First-principles data

Co3Ni3PdZn (space group P4mm) (-1.5% biaxial strain in the (110) plane) was studied in DFT (PBEsol), where its density of states within about 0.2 eV of the Fermi level equals 1.214 states/eV per atom, its spin polarisation near the Fermi level equals -73.31 %, its largest spin moment on one atom equals 1.730 μB, its energy relative to the unstrained cell equals 4.434 meV/atom and its mean in-plane stress, positive in tension equals -4.010 GPa. In the lab, BaSi2 (P6/mmm) at ambient pressure shows a volume of 26.87 Å³/atom (diffraction). Within DFT (PBE), BaSi2 (space group P6/mmm) (at 1.5 GPa) is found to have a volume of 24.7 Å³/atom. As measured, unstrained TiN (Fm-3m) has a shear modulus of 176.2 GPa, a Young's modulus of 450 GPa (298 K) and a Poisson's ratio of 0.25. As measured, unstrained TiN (cubic, Fm-3m) has a C11 of 625 GPa, a C12 of 171 GPa and a C44 of 163 GPa. TiN (space group Fm-3m) (on the lattice of TiC) was studied in MACE-MPA-0 (machine-learned potential), where its shear modulus (Hill average) equals 137.4 GPa, its Young's modulus (Hill average) equals 336.0 GPa, its elastic constant C11 equals 411.6 GPa, its elastic constant C12 equals 97.41 GPa, its elastic constant C44 equals 125.6 GPa and its Poisson's ratio (Hill average) equals 0.223. Within DFT (PBEsol), tetragonal Pr2PdO4 (space group I4/mmm) (same cell size and shape as Pr2CuO4) is found to have a mean distance to the nearest neighbour of 2.151 Å and a mean distance from the Pd site to its 4 nearest neighbours of 1.955 Å. Within DFT (PBEsol), tetragonal Sr2ZrPbO6 (space group P4/mmm) is found to have a lowest optical phonon at the zone centre (negative if imaginary) of -87.69 cm⁻¹. Within DFT (PBE), hexagonal WMoRu6 (space group P-6m2) (+2% uniaxial strain parallel to [0001]) is found to have a density of states within about 0.2 eV of the Fermi level of 1.074 states/eV per atom, an energy relative to the unstrained cell of 8.601 meV/atom and a uniaxial stress, positive in tension of 9.630 GPa. rhombohedral Al2AsSb (space group R3m) was studied in DFT (PBEsol), where its electron effective mass equals 0.08 m_e. trigonal TaW3S6Te2 (space group P3m1) (uniaxially strained by +1.5% along [1-100], zero transverse strain) was studied in PBE+D3(BJ), where its mean distance to the nearest neighbour equals 2.483 Å, its shortest distance from S to its first shell of neighbours equals 2.408 Å and its longest distance from S to its first shell of neighbours equals 2.440 Å. tetragonal SrNbNi4O8 (space group P4/m) was studied in PBE+U, where its formation energy equals -1.42 eV/atom. monoclinic HfNbN2 (space group Cm) was studied in DFT (PBEsol), where its volume equals 10.9 Å³/atom. Within DFT (PBE), thortveitite-type Mg2As2O7 (space group C2/m) (-2% biaxial strain in the (001) plane) is found to have an energy relative to the unstrained cell of 4.776 meV/atom and a mean in-plane stress, positive in tension of -2.921 GPa. Within DFT (PBE), Y2ScAlO6 (space group I4/m) (remark: doubtful: it includes the strain energy of another functional's geometry) is found to have a formation energy of -3.39 eV/atom. Within DFT (PBEsol), monoclinic Zn2HfSnN4 (space group Pc) (+1.5% uniaxial strain parallel to [010]) is found to have an electron effective mass of 0.20 m_e. Within PBEsol+D3, rhombohedral InGaSe2 (space group R3m) (+3% biaxial strain parallel to (0001), zero out-of-plane strain) is found to have an energy relative to the unstrained cell of 13.58 meV/atom and a mean in-plane stress, positive in tension of 2.829 GPa. Within DFT (LDA), monoclinic CSiO4 (space group P21) (remark: doubtful: it includes the strain energy of another functional's geometry) is found to have a formation energy of -2.07 eV/atom. Experiment gives Ba2CaReO6 (Fm-3m) at ambient pressure a volume of 14.66 Å³/atom (diffraction). Within DFT (PBEsol), cubic double perovskite Ba2CaReO6 (3 GPa) is found to have a volume of 14.0 Å³/atom.